Calculated properties

We ran r2SCANh on Ba₂TiPoO₆ in R-3 and found that its computed direct gap Eg^dir is 3.16 eV, its crystallographic density Dx is 7.11 g cm⁻³ and its decomposition energy ΔEd (compound minus competing phases) is 18 meV atom⁻¹.

When ErRhIn in P-62m is calculated with GGA-PBE, the crystallographic density Dx is 10.11 g cm⁻³, the decomposition energy ΔEd (compound minus competing phases) is -14 meV atom⁻¹ and the N(EF) is 0.64 per eV per atom.

When SrCaCdPb in F-43m is calculated with r²SCAN, the volume is 31 Å3/atom.

When Co2MnSn in Fm-3m is calculated with r²SCAN, the volume is 13 Å3/atom. Experiment gives Co2MnSn (Fm-3m) a volume of 13.57 Å³/atom (diffraction).

We ran r2SCAN+rVV10 on IrSbTe in P213 and found that its net spin moment is 0.0 μ_B/atom.

When NbMoO₄ in C2/m is calculated with r2SCAN+D4, the formation energy is -2.5 eV per atom.

When tetragonal TlInSe₂ in I4/mcm (temperature: 300) is calculated with self-consistent phonons (a learned potential corrected by PBEsol, on DFT's structure as the potential relaxed it when warm), the minimum static SCPH frequency in the superlattice at 300 K with a PBEsol-corrected potential is 15 cm-1, the static SCPH frequency of the lowest cell-doubling mode at 300 K with a PBEsol-corrected potential is 15 cm-1, the lowest static ω_opt(Γ) (SCPH, 300 K, PBEsol-corrected potential) is 21 cm-1, the static frequency of the lowest zone-centre optic mode, provided it is polar, at 300 K from SCPH using a potential corrected to PBEsol is 21 cm-1, the anharmonicity score σ^A at T = 300 K from SCPH using an ML potential corrected to PBEsol is 0.33 and the atomic volume at 300 K from SCPH with a PBEsol-corrected machine-learning potential is 27.81 Å3/atom. As measured, TlInSe2 (I4/mcm) has a volume of 27.77 Å³/atom (diffraction).

We ran GGA-PBE on Fe2NiP in I-4 and found that its max. atomic moment is 2.26 μB, its μ0M is 1.11 T, its magnitude of the spin polarization at the Fermi level is 30 % and its E(lowest non-FM order) − E(FM) is 25 meV per magnetic atom.

When Li₂SiF₆ in R3 is calculated with HSE, the computed band gap Eg is 10.8 eV.

When KCrUO₆ in P2₁/c is calculated with r2SCAN+U, the net spin moment is 0.0 μ_B/atom.

We ran r²SCAN on Ca₂GeSiN₄ in I-4 (gap: G0W0, wavelength: 589, thickness: 500) and found that its computed Kane energy at the minimum direct band gap is 3.30 eV.

We ran r²SCAN on hexagonal Laves phase Mn₂Co₃Ge and found that its max. atomic moment is 3.84 μB, its magnitude of the spin polarization at the Fermi level is 62 % and its E(lowest non-FM order) − E(FM) is 22 meV per magnetic atom.